Computed values

We ran PBE on Co2GeSi in P21 (+1.5% uniaxial strain along [100]) and found that its volume is 11.8 Å³/atom.

We ran TPSS on CaO and found that its volume is 14.0 Å³/atom. Experiment gives it a volume of 13.92 Å³/atom (300 K, diffraction).

When IrO2 in P4_2/mnm (under uniaxial strain of -2% in the [001] direction) is calculated with r2SCAN, the volume is 10.5 Å³/atom. In experiments on unstrained IrO2 (P42/mnm), the volume is 10.68 Å³/atom (diffraction).

We ran PET-MAD-S 1.6 (machine-learned potential) on AlTi2La3O9 in P4/mmm (biaxially strained by +1% in the (100) plane) and found that its volume is 11.9 Å³/atom.